First-principles data

Q: What does MACE-MPA-0 (machine-learned potential) give for V5S4 [I4/m]?
A: The average volume per atom is 14 Å3/atom.
As measured, it has a volume of 14.47 Å³/atom (diffraction).

Task: estimate the DFT (r2SCAN) result for ordered Cd0.5Zn0.5Te [Pmc21].
Answer: average volume per atom 32 Å3/atom

Task: estimate the MACE-MPA-0 (machine-learned potential) result for Ni2Co8Pt [C2/m].
Answer: average volume per atom 11 Å3/atom

Q: What does DFT (PBEsol) give for ScZr8 [P6/mmm]?
A: The average volume per atom is 22 Å3/atom.

Task: estimate the Stillinger-Weber (force field) result for wurtzite CdTe [P63mc].
Answer: average volume per atom 34 Å3/atom
Experiment gives CdTe (F-43m) a volume of 34.01 Å³/atom (diffraction).

Task: estimate the DFT (PBEsol) result for ScGa2CrO6 [R3].
Answer: average volume per atom 10 Å3/atom

Task: estimate the DFT (PBEsol) result for AgAl3 [Pmmn].
Answer: average volume per atom 16 Å3/atom

Q: What does MACE-MPA-0 (machine-learned potential) give for Rb2KTa3O9 [P3m1]?
A: The average volume per atom is 14 Å3/atom.

Task: estimate the PET-OMat-S (machine-learned potential) result for Ge5Se5S [Cm].
Answer: average volume per atom 23 Å3/atom

Task: estimate the DFT (r2SCAN) result for ScU3Co6Ge2 [P3m1] (remark: doubtful).
Answer: average volume per atom 14 Å3/atom

Task: estimate the PET-OMat-S (machine-learned potential) result for Sr2Mn3As2O2 [I4/mmm].
Answer: average volume per atom 20 Å3/atom

Task: estimate the DFT (PBEsol) result for Zr2Ti2Zn2GaSi [C222].
Answer: average volume per atom 16 Å3/atom

Task: estimate the DFT (PBEsol) result for La4PdRh3 [Cm].
Answer: average volume per atom 23 Å3/atom

Q: What does r²SCAN+SOC give for ScAg8 [I4/mmm]?
A: The average volume per atom is 18 Å3/atom.

Q: What does SevenNet-0 (machine-learned potential) give for CoCu3Al6 [P3m1]?
A: The average volume per atom is 15 Å3/atom.

Q: What does PET-MAD-S 1.6 (machine-learned potential) give for ordered AgTlS1.5Te0.5 [P1]?
A: The average volume per atom is 28 Å3/atom.